Formula  Symmetry  Case  Theory  Remark  Result  expt.
BTa2  #140  +4.5% equibiaxial strain in (001)  PBEsol  -  reflectance at 589 nm 48.54 %; 589 nm refractive index 3.690; 193 nm refractive index 2.542; imaginary part of the refractive index at 193 nm 2.212  -
monoclinic CaO5Si2  -  -  HSE06  -  theoretical density 3.634 g/cc; average distance from each atom to its closest neighbor 1.730 angstrom; unit cell dimension a 6.372 angstrom; b lattice parameter 8.391 angstrom; unit cell dimension c 6.576 angstrom; cell angle beta (conventional cell) 113.6 degrees  a = 6.342 Å (single crystal, single-crystal X-ray diffraction at room pressure, on the paper's own axes)
chalcopyrite GeP2Zn  -  -  GAM  doubtful  conduction-band effective mass 0.27 m_e  -
Bi2CuKO2Se2  #115  fixed AgCuBi2O2Se2 cell  AM05  -  calculated band gap E_g 0.69 eV  -
NiRuF6  P312  -  TPSS  -  average DOS within approximately ±0.2 eV of the Fermi level 0.617 states/eV per atom; spin polarization P close to the Fermi level -100 %; max. atomic spin moment m_s 1.715 Bohr magnetons  -
C6TiZr5  #12  -  PBEsol+DMFT  -  largest long-lived d-shell local moment in the paramagnetic state 0.000 Bohr magnetons; largest instantaneous d-shell moment m_inst 1.472 Bohr magnetons; quasiparticle mass enhancement 1.008  -
AsBaO6V  #162  -  PET-MAD-S 1.6+D3(BJ) (machine-learned potential)  -  bulk modulus 112 GPa  -
C2MoNb  #187  -  HSEsol  -  volume per atom 10.6 Å³ per atom  -
Hg5PbS4Se2  #156  -  PBEsol  -  volume per atom 28.0 Å³ per atom  -
Cl6W  #148  -  r2SCAN+D3(BJ)  doubtful  conduction-band effective mass 1.12 m_e  -
BaEu4Y4  #139  -  PBEsol  -  transverse sound velocity v_t of the polycrystalline aggregate 1.565 km/s; θ_D from elastic constants 158.7 K  -
Ge3H3O6Sc  #160  P = 1.5 GPa  r2SCAN  -  volume change -6.411 %  -